First-principles data

compound; symmetry; system; functional; remark; volume [Å³ per atom]; lab value
La2CoIr3B4C2; P4_2/mcm, tetragonal; -; MACE-MPA-0 (machine-learned potential); -; 12.8; -
YLuAl2O6; P4/mmm, tetragonal; -; HSE06; -; 9.8; -
ordered HfSTe0.5Se0.5; Imm2, orthorhombic; -; r2SCAN; -; 26.2; -
Y2Ni4AlSi3; P-4m2, tetragonal; -; BEEF-vdW; -; 15.3; -
CsCl-type RuAl; -; +1.6% biaxial strain in the (110) plane; PBEsol; -; 13.4; unstrained RuAl (Pm-3m): volume 13.39 Å³/atom (diffraction)
PuFe3B2; P6/mmm; -; AM05; doubtful; 10.0; -
GaSeS; P1; -; PBEsol; -; 22.8; -
ordered Ga0.875Al0.125Te0.125Se0.875; P3m1, trigonal; at 1 GPa; HSE06+D3; -; 24.8; -